Simulation summary

With PET-MAD-S 1.6 (machine-learned potential), we obtain for MgZr4Sc in Cmmm (remark: doubtful: the cell is unstable against strain in DFT) a G_Hill of 21.86 GPa, an E_VRH of 58.39 GPa, a Poisson's ratio ν_H in the Hill approximation of 0.336, a polycrystalline longitudinal sound velocity of 4.161 km/s, a transverse wave speed c_T in a polycrystalline solid of 2.069 km/s and a θ_D from elastic constants of 241.2 K.
With GGA-PBEsol, we obtain for Fe2CrCSn in P4/mmm (+3% uniaxial strain along [001]) a V/N of 12 A^3/atom.
Calculations on GaMnGe in P4/nmm (-2.4% strain along [100], no Poisson relaxation) with AM05 yield a DOS near E_F (about ±0.2 eV) of 0.656 states/eV per atom, a spin polarization near E_F of -57.79 %, a largest on-site spin moment of 1.710 μB and a uniaxial tensile stress (negative in compression) of -4.862 GPa. In experiments on unstrained GaMnGe (Cu2Sb type, P4/nmm), the ordered moment is 1.66 μB (for Mn, M(I) site).
Calculations on Ag4SrBa in Immm (with the lattice vectors of BaSrCu4) with HISS yield a theoretical band gap of 0.0 eV.
With r²SCAN, we obtain for VP in I41md a theoretical density of 5.163 g/cm³, a mean nearest-neighbour (NN) spacing of 2.376 Å, a lattice constant a of 3.154 Å, a c lattice constant of 10.59 Å and an avg. NN distance at the V site (6 neighbors) of 2.388 Å. When VP (P63/mmc) is measured, the density is 5 g/cm³ (specific gravity).
With r²SCAN, we obtain for GeS2 in Fdd2 a ΔE_f of -0.4 eV/atom. As measured, GeS2 (P21/c) has a formation enthalpy of -125 kJ/mol (at 298 K, by fluorine bomb calorimetry).
Calculations on CdZnSSe in Cm with r²SCAN yield a maximum zone-centre vibrational frequency of the computational cell of 297.2 cm-1 and a Cd2SSe–Zn2SSe mixing energy (Cm endmembers as reference) of 11.58 meV/atom.
With GGA-PBEsol, we obtain for Ag2AcBS4 in I222 a transverse wave speed c_T in a polycrystalline solid of 2.140 km/s and a θ_D from elastic constants of 266.6 K.